Calculated properties

Compound; Space group; System; Theory; Remark; Result; expt.
YAuZn2Ge; I4mm; -; MS2; doubtful: it includes the strain energy of another functional's geometry; formation energy per atom -0.58 eV/atom; -
Ba2AuAs; R-3m; -; DD-r2SCANH; -; theoretical minimum direct band gap 1.132 eV; -
β1-Cu3Al; -; uniaxial [001] strain of -1%; GGA-PBEsol; -; V/N 12.0 Å³/atom; -
ScCuOTe; P4/nmm; -; PET-OMAD-S (machine-learned potential); -; "shear modulus (VRH average) 18.92 GPa; aggregate Young's modulus Y (VRH) 52.95 GPa; elastic stiffness c11 143.8 GPa; elastic stiffness c12 69.21 GPa; elastic stiffness c13 60.47 GPa; elastic stiffness c33 122.9 GPa"; -
Al3GaGeO8; Cm; -; GGA-PBEsol; -; V/N 10.3 Å³/atom; -
SrAl2Y; Fm-3m; -; r²SCAN; -; formation energy per atom -0.21 eV/atom; -
TaRuCoAl; P4mm; -; PET-OMat-S (machine-learned potential); -; "shear modulus (VRH average) 83.02 GPa; aggregate Young's modulus Y (VRH) 218.7 GPa; elastic stiffness c11 286.1 GPa; elastic stiffness c12 164.8 GPa; elastic stiffness c13 148.4 GPa; elastic stiffness c33 301.8 GPa"; -
Ti5S2Se6Te2; P3m1; -; optB88-vdW; -; DOS near EF (about ±0.4 eV) 0.467 states/eV per atom; -
Mg3Cd3S4Te2; P3m1; at the lattice parameters of Mg3Zn3S4Te2; GGA-PBEsol; without LO-TO splitting; maximum zone-center phonon frequency (no LO-TO splitting) 445 cm-1; -
NiAs-type titanium(II) selenide; -; (11-20)-plane biaxial strain: -2%; HISS; doubtful; average vF 3.609 10⁵ m/s; -
Cu2InGaW4O16; C2; -; GGA-PBEsol; -; V/N 11.1 Å³/atom; -
In2Al4P3As3; P3m1; -; r2SCAN+D4; -; formation energy per atom -0.54 eV/atom; -
ZrTi2N; Cmmm; -; r²SCAN; -; "ρ 5.510 g/cm^3; average nearest-neighbor distance ⟨dNN⟩ 2.119 angstrom; unit-cell parameter a 4.664 angstrom; unit-cell parameter b 8.492 angstrom; lattice parameter c 3.058 angstrom; ⟨d⟩ from the N site to its 6 NNs 2.143 angstrom"; -
TaW3Ni2; Fmm2; -; HSE; -; formation energy per atom 0.11 eV/atom; -
RbKCaSnO4; P2/m; -; r²SCAN; -; "minimum optical phonon frequency ω_min at the Γ point (imaginary modes negative) 76.78 cm-1; average high-frequency dielectric constant 3.409; mean long-wavelength refractive index 1.847"; -
Sr2CaTe3; P-3m1; -; WC; -; electron effective mass m* 0.35 m₀; -
Na3LiCl4; Imm2; -; OFR2; doubtful: the cell isn't fully relaxed; V/N 24.2 Å³/atom; -
cubic sodium tetrathioantimonate; -; -; HSE; -; V/N 23.3 Å³/atom; Na3SbS4 (P-421c): volume 23.39 Å³/atom (diffraction)
HfZr2RuN4; I4/mmm; -; TM; -; DOS near EF (about ±0.2 eV) 0.397 states/eV per atom; -
Zr2TiRh9; P-3m1; -; GGA-PBEsol; -; V/N 14.5 Å³/atom; -
In4Al2NSb5; Pm; -; HSE; -; formation energy per atom -0.04 eV/atom; -
KNaBa2Br6; R3; (0001)-plane biaxial strain: +1.5%; r²SCAN; without LO-TO splitting; maximum zone-center phonon frequency (no LO-TO splitting) 130 cm-1; -
MgSc2Al; Fm-3m; on the lattice of MgY2Al; HSE; -; theoretical VBM–CBM gap 0.00 eV; -
hexagonal cadmium(II) telluride; -; -; HSE; -; theoretical VBM–CBM gap 1.56 eV; CdTe (P63mc): band gap 1.47 eV (film, UV-Vis absorption)